| compound | space group | case | theory | remark | mean atomic volume [Å^3/atom] | lab value |
|---|---|---|---|---|---|---|
| Zr3Si5C8 | P3m1, trigonal | - | r2SCAN | - | 12.6 | - |
| Al3BN4 | R3m | - | revTPSS | - | 9.4 | - |
| tetragonal rutile tin(IV) oxide | - | - | r2SCAN+rVV10 | - | 12.0 | volume = 11.92 Å³/atom (diffraction) |
| KLi3Ta4O12 | Im-3 | - | PBEsol | - | 11.0 | - |
| Hg2CdS2Se | R3m, rhombohedral | - | WC | - | 26.5 | - |
| SnCuNi | Imma, orthorhombic | at 4.5 GPa | HSE06 | - | 14.1 | - |
| Mg2CoAl | P63/mmc | - | OFR2 | - | 16.2 | - |
| Ca2CuO3 | Immm | at 15 GPa | r2SCAN | - | 11.2 | Ca2CuO3 (Immm) at ambient pressure: volume = 12.56 Å³/atom (diffraction) |
| Pt5Pd3Cr2 | Pm, monoclinic | spins alternating (001) planes | HSE06 | - | 14.9 | - |
| CrRbS2 | C2/c, monoclinic | - | PBEsol | - | 25.5 | - |
| gamma-TaNO | - | +0.8% biaxial strain in the (100) plane | HSE06 | - | 13.5 | unstrained TaNO (C2/m): volume = 13.51 Å³/atom (diffraction) |
| stannite ZnCu2SiTe4 | - | - | PBEsol | - | 26.1 | - |
| Cu6Ni | R-3, rhombohedral | - | EAM (force field) | - | 11.7 | - |
| CuBaGe2 | R-3m, rhombohedral | - | r2SCAN | - | 22.9 | - |
| Sn4CuAuNi2 | P-3m1, trigonal | - | r2SCAN | - | 18.6 | - |
| C10H8N2S2 | P21/c, monoclinic | at 1.5 GPa | r2SCAN+D3(BJ) | - | 9.6 | C10H8N2S2 (P21/c) at ambient pressure: volume = 10.94 Å³/atom (153 K, diffraction) |
| Mn2B | I4/mcm | +1.5% uniaxial strain along [100] | BEEF-vdW | - | 8.8 | unstrained Mn2B (I4/mcm): volume = 9.29 Å³/atom (diffraction) |
| Nb5Se4 | I4/m, tetragonal | -1.5% uniaxial strain along [100] | PET-OMAD-S (machine-learned potential) | - | 18.3 | - |
| Mg7S5Se2 | R-3m, rhombohedral | -1.6% biaxial strain in the (0001) plane | MACE-MPA-0 (machine-learned potential) | - | 18.2 | - |
| C6H6N2O2Te | P-1, triclinic | at 0.5 GPa | HSE06+D3(BJ) | - | 11.0 | - |
| NbTiSi2As2 | P4mm, tetragonal | - | HSEsol | - | 15.4 | - |
| Ni2MnAs | P4/mmm, tetragonal | -2.4% biaxial strain in the (001) plane | PBEsol | - | 11.3 | - |
| Lu2SeO5 | Aem2, orthorhombic | - | MACE-MPA-0+D3(BJ) (machine-learned potential) | - | 13.5 | - |
| NiMn4InSe8 | F-43m, cubic | - | r2SCAN | doubtful | 22.1 | - |
| IrAsTe | Pca21, orthorhombic | -0.75% uniaxial strain along [010] | HSE06 | - | 19.5 | - |
| Pb2Sn2SeS3 | Cmmm | +1% uniaxial strain along [001] | N12 | - | 25.9 | - |
| InPt2 | P63/mmc, hexagonal | - | HSE06 | - | 16.8 | - |
| Zn2Cd2Se3Te | C2, monoclinic | +0.5% biaxial strain in the (001) plane | HSE06 | - | 27.4 | - |
| cubic Heusler Mn3Ge | Fm-3m, cubic | - | SevenNet-l3i5 (machine-learned potential) | - | 11.7 | - |
| CaAuAs | P-62m | - | PBEsol+D3(BJ) | - | 19.5 | - |
| La4Pb2O | I4/mmm | - | PET-OMat-S (machine-learned potential) | - | 30.5 | - |
| InGaSSe | Pmn21 | - | PBEsol | doubtful: it relaxed to a cell whose proportions differ from the given one's by over 8% | 22.6 | - |